Calculated properties

calcium digermanide (P-3m1), neutral vacant Ge site (site 3 of 4), 36-atom host supercell by r2SCAN+SOC -> density of states within about 0.4 eV of the Fermi level 0.181 states/eV per atom
GaCo2Fe (Fm-3m), Pd replacing Co, 1-in-16 replacement by PBEsol -> substitution energy 0.18 eV
SnCd2GeAs4 (I-42m), neutral Cu at an interstitial site, 32-atom host supercell by r2SCAN -> density of states within about 0.4 eV of the Fermi level 0.129 states/eV per atom
ordered W0.5Mo0.5 (R3), neutral vacant Mo site (12-fold site), 32-atom simulation cell, Mo-rich chemical potentials by PBEsol -> formation energy 3.69 eV
cubic Laves phase Cr2Ta, Mo replacing Ta, 1-in-8 replacement by MS-B86bl -> substitution energy 0.70 eV
CdZnSb2Te4Cl2 (C2/m) by PBEsol -> mean electron effective mass 0.17 m_e
Zn2HgCd3Se6 (Cm), neutral vacant Se site (next to 2 Cd and 2 Zn), 36-atom host supercell by HSE06 -> mean outward shift of the defect site's first shell of neighbours -0.039 Å, largest shift of a host atom 0.743 Å
Sc3GaO6 (Cmc21), Cd substituting for Ga, 1 in 4 by PBEsol (remark: doubtful) -> net spin moment of the cell 0.319 μB, largest spin moment on one atom 0.069 μB
Ga8Ni3CoBa4 (Cm) by r2SCAN -> computed band gap 0.00 eV
Hg3AsPCl2 (P1) by rev-vdW-DF2 -> volume 28.0 Å³/atom
La6Ge3I5 (P-1), Cl replacing I (site 2 of 3), 1-in-10 replacement by r2SCAN -> lattice constant a 4.453 Å, lattice constant b 10.01 Å, lattice constant c 12.16 Å, mean distance from the doped site to its 3 nearest neighbours 2.955 Å, change in volume per atom -0.454 %
YPd2Sn (P63/mmc), (10-10) surface, 11.8 Å film by r2SCAN -> work function 3.52 eV
ordered InP0.6As0.4 (C2), (100) facet, 18.8-Å-thick slab by optB86b-vdW -> computed smallest direct gap 0.693 eV; vs expt.: InP0.6As0.4 (alloy, F-43m): band gap = 0.93 eV (film, 4 K, photoluminescence)
NiRuSc2 (Fm-3m), (110) facet, 6.7-Å-thick slab by r2SCAN+rVV10 -> surface energy 2.11 J/m2
scheelite-type yttrium orthovanadate by r2SCAN0 -> computed widest gap near the Fermi level 5.597 eV, computed gap between filled and empty levels 5.597 eV; vs expt.: YVO4 (I41/amd): band gap = 3.8 eV
ZnSnO3 (Pnc2), (010) surface, 3.9 Å film by HSE06 -> computed band gap 2.34 eV; vs expt.: bulk ZnSnO3 (R-3): optical gap = 3.7 eV (at an unstated temperature, by optical absorption)
Pd2Te2SeS (P2_1), neutral vacant S site, pure-element reservoirs, 24-atom supercell by rVV10 -> formation energy 1.62 eV
RuBaO4F (C2/m), neutral vacant F site, 28-atom host supercell by r2SCAN+rVV10 -> net spin moment of the cell 5 μB, largest spin moment on one atom 0.564 μB
Mo2W4Nb3Ta3 (I4/mmm) by MACE-MPA-0 (machine-learned potential) -> volume 17.0 Å³/atom
Bi2PdCa6 (P-62m), (10-10) facet, 21.7-Å-thick slab by optB88-vdW -> density of states within about 0.2 eV of the Fermi level 0.633 states/eV per atom
Sc5As4Se (Immm), neutral vacant Sc site (site 1 of 3), 30-atom host supercell by r2SCAN+D3(BJ) -> density of states within about 0.4 eV of the Fermi level 0.133 states/eV per atom
SnPbSTe (P-1), I replacing Te (next to 4 Pb and 2 Sn), 1-in-8 replacement by HSE06 (remark: doubtful: it includes the strain energy of another functional's geometry) -> substitution energy 0.31 eV
Cu2I3 (Cc), (010) facet, 12.3-Å-thick slab by PBEsol -> density of states within about 0.2 eV of the Fermi level 0.823 states/eV per atom
KC2N5H4O6 (P1), 2D sheet, number of layers: 2 by rVV10 -> cleavage energy 0.63 J/m2